DFT results

Crystal, Symmetry, System, Functional, Volume per atom [A^3/atom], measured
IrCo5Ni, #65, +1% (100) biaxial strain, MACE-MPA-0 (machine-learned potential), 11.6, -
antimony pentachloride, #194, -, r²SCAN+D3(BJ), 30.7, volume 31.50 Å³/atom (diffraction)